Computed values

MACE-MPA-0 (machine-learned potential) predicts that ZrGe2WO8 [Cmm2] (remark: without LO-TO splitting) has a top zone-centre optical mode of 720 1/cm.
DFT-PBEsol predicts that HfTaSi [Amm2] has an electronic DOS in a window of about ±0.2 eV centered on the Fermi energy of 0.702 states/eV per atom.
PET-MAD-S 1.6 (machine-learned potential) gives Rh3Cu3Al2 [R-3m] (at 2 GPa) a cell volume per atom of 13.0 Å³/atom.
DFT (LDA) gives GeSi5N8 [I-4] (+1% biaxial strain in the (001) plane) a calculated minimum direct band gap of 3.683 eV.
optB88-vdW gives TaWCrC [P-3m1] (+2.4% uniaxial strain along [0001]) an electronic DOS in a window of about ±0.2 eV centered on the Fermi energy of 0.888 states/eV per atom, a strain-induced change in total energy of 8.039 meV per atom and a uniaxial stress (tension positive) of 7.800 GPa.
DFT-r2SCAN predicts that Ni3C [Pnma] (+1.2% uniaxial strain along [001]) has a cell parameter a of 4.879 Å, a lattice parameter b of 6.682 Å, a unit cell dimension c of 4.485 Å, a ρ of 8.545 g/cm³, a mean nearest-neighbour (NN) spacing of 1.925 Å and a smallest first-neighbour distance of nickel of 1.909 Å. When unstrained Ni3C (R-3c) is measured, the density is 7.88 g/cm³ (X-ray).
DFT-PBE gives TaNbP2 [Imm2] (+3% shear strain between [010] and [100]) a strain-induced change in total energy of 8.513 meV per atom and a τ of 5.694 GPa.
DFT-PBEsol gives a free-standing 2D crystal of Mg3CuCl8 (-0.8% biaxial strain in its plane) a calculated VBM–CBM gap of 0.00 eV.
DFT-PBE gives Ba3SeTe2 [P3m1] (P3m1 order with 31% unlike pairs) an average electron effective mass of 0.53 m_0.
PET-OMAD-S+D3(BJ) (machine-learned potential) predicts that Al4As3Sb [R3m] (+3.6% biaxial strain in the (10-10) plane) has a strain-induced change in total energy of 22.73 meV per atom and an average in-plane stress (tensile positive) of 4.177 GPa.
DFT-PBEsol gives CoNiSi2 [Pmn2_1] (+2% biaxial strain in the (001) plane) a strain along the (001) plane normal of -1.763 %.
DFT-PBE predicts that rocksalt MnTe [Fm-3m] (remark: not the ground state) has a cell volume per atom of 23.6 Å³/atom. Experimentally, it has a volume of 26.73 Å³/atom (diffraction).
SCAN predicts that bcc Sb has an electronic DOS in a window of about ±0.2 eV centered on the Fermi energy of 0.580 states/eV per atom and a mean Fermi velocity ⟨v_F⟩ of 14.91 10⁵ m/s.
DFT-r2SCAN predicts that half-Heusler TiCoSb (+1.2% uniaxial strain along [110]) has a strain-induced change in total energy of 1.520 meV per atom and a uniaxial stress (tension positive) of 2.430 GPa.
DFT (LDA) predicts that GaAlN2 [Pmn21] has a cell volume per atom of 10.7 Å³/atom.
DFT-PBE predicts that Tl2In2IClBr2 [P4mm] (-2.4% uniaxial strain along [110]) has a mean transverse normal strain of 0.587 %.
MACE-MPA-0 (machine-learned potential) predicts that PdPtGeSi [Pm] (-3.6% uniaxial strain along [001]) has a strain-induced change in total energy of 10.36 meV per atom and a uniaxial stress (tension positive) of -6.036 GPa.
DFT-PBEsol predicts that Hf7ZrN8 [P-6m2] (+2% biaxial strain in the (10-10) plane, other dimensions held) has an electronic DOS in a window of about ±0.4 eV centered on the Fermi energy of 0.259 states/eV per atom, a strain-induced change in total energy of 18.67 meV per atom and an average in-plane stress (tensile positive) of 12.71 GPa.
DFT-PBE gives RuNiZnSn [P4mm] (on the lattice of FeNiZnSn) an electronic DOS in a window of about ±0.2 eV centered on the Fermi energy of 0.648 states/eV per atom and a mean Fermi velocity ⟨v_F⟩ of 3.984 10⁵ m/s.
HSE06@PBE predicts that SiO2 [I4/mmm] (at 12 GPa) has a calculated minimum direct band gap of 7.159 eV. As measured, SiO2 (P42/mnm) at ambient pressure has an optical gap of 8.75 eV (single crystal, 290 K, optical absorption threshold).
DFT-PBE gives GeSi2N4 [Imma] a maximum first-shell Si–neighbour separation r_max of 1.927 Å.
DFT-PBE predicts that Fe8Co5Pd3 [Cmm2] (+3% biaxial strain in the (001) plane, other dimensions held) has a mean nearest-neighbour (NN) spacing of 2.479 Å, a smallest first-neighbour distance of iron of 2.425 Å and a maximum first-shell Fe–neighbour separation r_max of 3.071 Å.
DFT-r2SCAN predicts that YBiAl2O6 [I-42m] has a cell volume per atom of 10.4 Å³/atom.
GW (G₀W₀@PBE) gives Zn2SeTe [P3m1] a calculated VBM–CBM gap of 1.21 eV. When ZnSe0.5Te0.5 (alloy, F-43m) is measured, the band gap is 2.3 eV.
DFT-PBEsol gives TaCr5N6 [P-6m2] (+1.5% biaxial strain in the (0001) plane) an electronic DOS in a window of about ±0.4 eV centered on the Fermi energy of 0.698 states/eV per atom.
HSE06@PBE gives beta-GaAlO3 [C2/m] (+2.4% biaxial strain in the (010) plane) a calculated minimum direct band gap of 4.544 eV. Measurements on GaAlO3 (alloy, R-3c) find a band gap of 6.45 eV (film, XPS energy-loss onset).
DFT-r2SCAN predicts that LaCu2Sn2 [P4/nmm] (+4.5% uniaxial strain along [001], other dimensions held) (remark: doubtful: the k-mesh, or the interpolation on it, may be too coarse) has an electronic DOS in a window of about ±0.2 eV centered on the Fermi energy of 0.349 states/eV per atom.
PBEsol+D3(BJ) gives Cs4SeS4 [P-43m] (+4.5% biaxial strain in the (111) plane, other dimensions held) a strain-induced change in total energy of 16.47 meV per atom and an average in-plane stress (tensile positive) of 1.442 GPa.
revPBE+D3(BJ) predicts that GeSiN2 [P3m1] has an average electron effective mass of 0.51 m_0.
PBE0@PBE gives a free-standing 2D crystal of WS2 (+3% uniaxial strain along a shortest lattice vector) an E_vac − E_CBM of 3.56 eV.
r2SCAN+rVV10 predicts that La2AsN2 [I4/mmm] (at 2 GPa) has a cell volume per atom of 20.8 Å³/atom.
DFT-r2SCAN predicts that Zn5S4Te [R3m] has a calculated VBM–CBM gap of 0.68 eV.